First-principles data

crystal & symmetry & system & method & remark & result & lab value \\
\hline
La$_{3}$AgO$_{6}$ & P2/m & Se$_{\mathrm{O}}$ center (next to 4 La), with 16.7% selenium & r2SCAN meta-GGA & - & unit-cell edge length a 4.146 Å; b lattice parameter 6.075 Å; lattice parameter c 7.377 Å; mean distance between the dopant and its 4 nearest neighbours 2.849 Å; change in cell volume per atom 16.22 % & - \\
InGa6P7 & R3m & Al substituting for Ga (site 1 of 6), 1 in 18 & r2SCAN meta-GGA & - & unit-cell edge length a 3.898 Å; lattice parameter c 67.06 Å; mean distance between the dopant and its 4 nearest neighbours 2.372 Å; change in cell volume per atom 0.065 % & - \\
In$_{3}$Al$_{2}$PSb$_{4}$ & Cm & - & r2SCAN meta-GGA & - & unit-cell edge length a 14.67 Å; b lattice parameter 4.418 Å; lattice parameter c 10.82 Å & - \\
CdHg$_{2}$Te$_{3}$ & I-4m2 & Ga$_{\mathrm{Hg}}$ center, substitution level 1/10 & r2SCAN meta-GGA & - & unit-cell edge length a 4.642 Å; lattice parameter c 19.65 Å; mean distance between the dopant and its 4 nearest neighbours 2.688 Å; change in cell volume per atom -0.439 % & - \\
SrZnBiF & P4/nmm & S substituting for Bi, 1 in 8 & r2SCAN meta-GGA & - & unit-cell edge length a 4.388 Å; lattice parameter c 9.279 Å; mean distance between the dopant and its 4 nearest neighbours 2.564 Å; change in cell volume per atom -1.932 % & - \\
O1-NiO2 & P-3m1 & P substituting for Ni, 1 in 9 & r²SCAN+D3(BJ) & - & unit-cell edge length a 2.761 Å; lattice parameter c 4.393 Å; mean distance between the dopant and its 6 nearest neighbours 1.719 Å; change in cell volume per atom -0.916 % & - \\
PbSn$_{3}$Te$_{4}$ & Cmmm & Sb$_{\mathrm{Te}}$ center (next to 2 Pb and 4 Sn), substitution level 1/16 & r2SCAN meta-GGA & - & unit-cell edge length a 8.999 Å; b lattice parameter 12.80 Å; lattice parameter c 4.534 Å; mean distance between the dopant and its 6 nearest neighbours 3.101 Å; change in cell volume per atom -1.026 % & - \\
alpha-tungsten trioxide & P4/nmm & - & r2SCAN meta-GGA & - & unit-cell edge length a 5.327 Å; lattice parameter c 3.949 Å; crystal density 6.871 g/cm³; avg. NN distance r$_{NN}$ 1.829 Å; average distance from W to its 5 nearest neighbors 1.872 Å & a = 5.303, c = 3.935 Å (diffraction); WO3 (monoclinic, P21/c): density 7.2 g/cm³ \\
Al8N7P & Cm & As substituting for N (site 1 of 7), 1 in 14 & r2SCAN meta-GGA & - & unit-cell edge length a 21.74 Å; b lattice parameter 3.249 Å; lattice parameter c 5.676 Å; mean distance between the dopant and its 4 nearest neighbours 2.242 Å; change in cell volume per atom 5.702 % & - \\
Ca$_{2}$Ir$_{3}$Si & R-3m & - & r2SCAN meta-GGA & - & unit-cell edge length a 5.494 Å; lattice parameter c 11.84 Å & - \\
bismuth oxyselenide & I4/mmm & In$_{\mathrm{Bi}}$ center, with 25% indium & HSE06 hybrid DFT & - & unit-cell edge length a 3.912 Å; lattice parameter c 12.54 Å; mean distance between the dopant and its 4 nearest neighbours 2.222 Å; change in cell volume per atom 2.579 % & - \\
A15 W$_{3}$Si & - & Zn$_{\mathrm{Si}}$ center, substitution level 1/8 & r2SCAN meta-GGA & - & unit-cell edge length a 4.917 Å; mean distance between the dopant and its 12 nearest neighbours 2.759 Å; change in cell volume per atom 0.193 % & - \\
Y8Zn2In & C2/m & - & r2SCAN meta-GGA & - & unit-cell edge length a 16.28 Å; b lattice parameter 5.168 Å; lattice parameter c 8.313 Å; crystal density 5.170 g/cm³; avg. NN distance r$_{NN}$ 3.019 Å; β angle of the conventional unit cell 118.5 deg & - \\
Cs6Tl3Ti3Br17Cl & I4mm & - & r2SCAN meta-GGA & doubtful: the run may have ended in a false, metastable or unconverged electronic or spin state & unit-cell edge length a 8.131 Å; lattice parameter c 34.07 Å & - \\
TiSnTaS6 & Cm & - & r²SCAN+D3(BJ) & - & unit-cell edge length a 13.16 Å; b lattice parameter 3.479 Å; lattice parameter c 8.466 Å & - \\
Hf6InAl & P4/mmm & Cd substituting for Al, 1 in 4 & r2SCAN meta-GGA & - & unit-cell edge length a 4.376 Å; lattice parameter c 8.750 Å; mean distance between the dopant and its 12 nearest neighbours 3.106 Å; change in cell volume per atom 0.636 % & - \\